First-principles data

Formula	Symmetry	Case	Functional	Result	lab value
NiAs-type CrTe	P63/mmc	+2.4% biaxial strain in the (11-20) plane	PBEsol	lattice constant a 4.090 angstrom; unit-cell edge length c 6.070 angstrom; calculated density 6.922 g/cm^3; average nearest-neighbor distance 2.777 angstrom; smallest first-neighbour distance of chromium 2.777 angstrom; d_max from Cr to its first coordination shell 3.035 angstrom	unstrained CrTe (NiAs type, P63/mmc): a = 3.998, c = 6.254 Å
rhombohedral Li8PtO6	R-3	at 5 GPa	PBEsol	lattice constant a 5.334 angstrom; unit-cell edge length c 14.68 angstrom; calculated density 4.773 g/cm^3; average nearest-neighbor distance 1.883 angstrom; smallest first-neighbour distance of oxygen 1.837 angstrom; d_max from O to its first coordination shell 2.280 angstrom	Li8PtO6 (R-3) at ambient pressure: a = 5.415, c = 15.014 Å (X-ray diffraction)
tetragonal SrAl2HfO6	P4/mmm	at 15 GPa	PBEsol	lattice constant a 3.598 angstrom; unit-cell edge length c 7.201 angstrom; calculated density 7.412 g/cm^3; average nearest-neighbor distance 1.936 angstrom; smallest first-neighbour distance of hafnium 2.392 angstrom; d_max from Hf to its first coordination shell 2.544 angstrom	-
hexagonal CrPCl	P-6m2	at 6 GPa	rev-vdW-DF2	lattice constant a 3.358 angstrom; unit-cell edge length c 10.77 angstrom; calculated density 3.739 g/cm^3; average nearest-neighbor distance 2.370 angstrom; smallest first-neighbour distance of phosphorus 2.256 angstrom; d_max from P to its first coordination shell 2.308 angstrom	-
trigonal Ge5Si7	P3m1	+2% strain applied along the [1-100] axis	PBEsol	lattice constant a 3.951 angstrom; unit-cell edge length c 19.28 angstrom; calculated density 3.614 g/cm^3; average nearest-neighbor distance 2.392 angstrom; smallest first-neighbour distance of silicon 2.368 angstrom; d_max from Si to its first coordination shell 2.418 angstrom	-
hexagonal ordered In0.5Ga0.5N	P6_3mc	at 2 GPa	PBEsol	lattice constant a 3.278 angstrom; unit-cell edge length c 10.65 angstrom; calculated density 7.125 g/cm^3; average nearest-neighbor distance 1.973 angstrom; smallest first-neighbour distance of gallium 1.881 angstrom; d_max from Ga to its first coordination shell 2.036 angstrom	-
rhombohedral TaTi4C5	R-3m	ε_biax = -0.75% in the (0001) plane	PBEsol	lattice constant a 3.043 angstrom; unit-cell edge length c 37.53 angstrom; calculated density 7.158 g/cm^3; average nearest-neighbor distance 2.149 angstrom; smallest first-neighbour distance of carbon 2.136 angstrom; d_max from C to its first coordination shell 2.183 angstrom	-
rhombohedral SbBN2	R3m	ε_biax = -1.6% in the (0001) plane	PBEsol	lattice constant a 2.839 angstrom; unit-cell edge length c 17.58 angstrom; calculated density 6.522 g/cm^3; average nearest-neighbor distance 1.720 angstrom; smallest first-neighbour distance of boron 1.537 angstrom; d_max from B to its first coordination shell 1.685 angstrom	-
Ti3MoSi3Ge	Pmm2	+0.8% biaxial strain in the (100) plane	r2SCAN	lattice constant a 3.510 angstrom; lattice parameter b 4.497 angstrom; unit-cell edge length c 7.558 angstrom; calculated density 5.518 g/cm^3; average nearest-neighbor distance 2.564 angstrom; smallest first-neighbour distance of molybdenum 2.579 angstrom	-
tetragonal Li6ZnO4	P4_2/nmc	ε_biax = +1% in the (001) plane	PBE	lattice constant a 6.635 angstrom; unit-cell edge length c 4.657 angstrom; calculated density 2.771 g/cm^3; average nearest-neighbor distance 1.951 angstrom; smallest first-neighbour distance of oxygen 1.922 angstrom; d_max from O to its first coordination shell 2.132 angstrom	-
Fe3GeS4O	P-6m2	+2.4% biaxial strain in the (0001) plane	PBE	lattice constant a 7.207 angstrom; unit-cell edge length c 3.546 angstrom; calculated density 4.002 g/cm^3; average nearest-neighbor distance 2.246 angstrom; smallest first-neighbour distance of sulfur 2.345 angstrom; d_max from S to its first coordination shell 2.516 angstrom	-
Ti9Co2P4	P4/mbm	-	PBE	lattice constant a 11.27 angstrom; unit-cell edge length c 3.418 angstrom	-
hexagonal Pd2RuNiGe2	P-6m2	at 5 GPa	PBEsol	lattice constant a 4.149 angstrom; unit-cell edge length c 5.370 angstrom; calculated density 10.74 g/cm^3; average nearest-neighbor distance 2.470 angstrom; smallest first-neighbour distance of nickel 2.396 angstrom; d_max from Ni to its first coordination shell 2.730 angstrom	-
tetragonal ordered Ga0.5Al0.5Bi	P-4m2	+2% strain applied along the [001] axis	PBE	lattice constant a 4.536 angstrom; unit-cell edge length c 6.549 angstrom; calculated density 6.341 g/cm^3; average nearest-neighbor distance 2.796 angstrom; smallest first-neighbour distance of bismuth 2.795 angstrom; d_max from Bi to its first coordination shell 2.800 angstrom	-
WMoO6	P4/nmm	-	r2SCAN	lattice constant a 5.293 angstrom; unit-cell edge length c 8.040 angstrom; calculated density 5.540 g/cm^3; average nearest-neighbor distance 1.810 angstrom; smallest first-neighbour distance of molybdenum 1.718 angstrom; d_max from Mo to its first coordination shell 1.891 angstrom	-
Mg3CdO4	Pm-3m	-	PBEsol	lattice constant a 4.395 angstrom; calculated density 4.875 g/cm^3; average nearest-neighbor distance 2.198 angstrom; smallest first-neighbour distance of cadmium 2.198 angstrom; d_max from Cd to its first coordination shell 2.198 angstrom	-
tetragonal RbKHgO2	I4mm	-2.4% strain applied along the [001] axis	PBE	lattice constant a 4.171 angstrom; unit-cell edge length c 13.94 angstrom; calculated density 4.892 g/cm^3; average nearest-neighbor distance 2.258 angstrom; smallest first-neighbour distance of oxygen 1.992 angstrom; d_max from O to its first coordination shell 1.995 angstrom	-
orthorhombic Sr6Mn3SnO14	Amm2	-	PBE+U	lattice constant a 5.574 angstrom; lattice parameter b 5.574 angstrom; unit-cell edge length c 20.39 angstrom	-
příbramite (CuSbSe2)	Pnma	+1.2% biaxial strain in the (010) plane	PBE	lattice constant a 6.543 angstrom; lattice parameter b 4.018 angstrom; unit-cell edge length c 15.20 angstrom; calculated density 5.705 g/cm^3; average nearest-neighbor distance 2.486 angstrom; smallest first-neighbour distance of selenium 2.428 angstrom	-
rhombohedral InGaAl2Se6	R3	+1% strain applied along the [11-20] axis	PBEsol	lattice constant a 6.538 angstrom; unit-cell edge length c 17.57 angstrom; calculated density 5.419 g/cm^3; average nearest-neighbor distance 2.545 angstrom; smallest first-neighbour distance of selenium 2.525 angstrom; d_max from Se to its first coordination shell 2.835 angstrom	-
monoclinic Sn3Ge2SiN8	Pm	-	r2SCAN	lattice constant a 8.367 angstrom; lattice parameter b 3.216 angstrom; unit-cell edge length c 8.436 angstrom; calculated density 5.397 g/cm^3; average nearest-neighbor distance 1.861 angstrom; lattice angle β of the conventional cell 119.6 deg	-
δ-ZnCl2	-	-	PBEsol	lattice constant a 6.381 angstrom; lattice parameter b 7.813 angstrom; unit-cell edge length c 6.102 angstrom; calculated density 2.975 g/cm^3; average nearest-neighbor distance 2.264 angstrom; smallest first-neighbour distance of zinc 2.263 angstrom	a = 6.443, b = 7.693, c = 6.125 Å (X-ray diffraction, on the paper's own axes), density 2.98 g/cm³ (δ, calculated from lattice parameters)
monoclinic Ba3CoIrO6	C2/c	-	PBE+U	lattice constant a 9.637 angstrom; lattice parameter b 10.13 angstrom; unit-cell edge length c 7.074 angstrom; lattice angle β of the conventional cell 93.60 deg	-
tetragonal InSe	I4/mcm	-	r2SCAN	lattice constant a 8.149 angstrom; unit-cell edge length c 6.822 angstrom; calculated density 5.682 g/cm^3; average nearest-neighbor distance 2.819 angstrom; smallest first-neighbour distance of indium 2.621 angstrom; d_max from In to its first coordination shell 3.465 angstrom	InSe (phase not stated): density 5.55 g/cm³
tetragonal Fe3Ni2	P4/mmm	ε_biax = -2% in the (001) plane	PBEsol	lattice constant a 2.393 angstrom; unit-cell edge length c 18.43 angstrom; calculated density 8.962 g/cm^3; average nearest-neighbor distance 2.393 angstrom; smallest first-neighbour distance of iron 2.393 angstrom; d_max from Fe to its first coordination shell 2.582 angstrom	-
trigonal Au5Cu3Sn8	P-3m1	-	PBEsol	lattice constant a 4.256 angstrom; unit-cell edge length c 21.23 angstrom; calculated density 10.59 g/cm^3; average nearest-neighbor distance 2.675 angstrom	-
cubic SrTiO3	Pm-3m	-	PBEsol	lattice constant a 3.896 angstrom; calculated density 5.153 g/cm^3; average nearest-neighbor distance 2.109 angstrom; smallest first-neighbour distance of titanium 1.948 angstrom; d_max from Ti to its first coordination shell 1.948 angstrom	a = 3.905 Å (cubic perovskite, single crystal, XRD), density 5110 kg/m³ (298 K)
orthorhombic Ti3GeO8	Cmmm	-	PBE	lattice constant a 6.508 angstrom; lattice parameter b 6.519 angstrom; unit-cell edge length c 5.916 angstrom; calculated density 4.555 g/cm^3; average nearest-neighbor distance 1.939 angstrom; smallest first-neighbour distance of germanium 1.914 angstrom	-
Sn2Ge2Se3Te	Pm	+0.8% uniaxial strain along [010]	rev-vdW-DF2	lattice constant a 4.613 angstrom; lattice parameter b 4.119 angstrom; unit-cell edge length c 11.36 angstrom; calculated density 5.750 g/cm^3; average nearest-neighbor distance 2.709 angstrom; smallest first-neighbour distance of tin 2.793 angstrom	-
orthorhombic CoNiGeSi	Pmmm	at 3 GPa	PBEsol	lattice constant a 2.802 angstrom; lattice parameter b 4.016 angstrom; unit-cell edge length c 4.019 angstrom; calculated density 8.018 g/cm^3; average nearest-neighbor distance 2.448 angstrom; smallest first-neighbour distance of germanium 2.448 angstrom	-
hexagonal Sc3NTe3	P-62m	-	PBEsol	lattice constant a 7.080 angstrom; unit-cell edge length c 3.808 angstrom; calculated density 5.341 g/cm^3; average nearest-neighbor distance 2.418 angstrom	-
Cd2AlIn3O8	R-3m	+1.2% biaxial strain in the (0001) plane	PBE	lattice constant a 6.584 angstrom; unit-cell edge length c 15.36 angstrom; calculated density 6.257 g/cm^3; average nearest-neighbor distance 2.094 angstrom; smallest first-neighbour distance of oxygen 2.006 angstrom; d_max from O to its first coordination shell 2.263 angstrom	-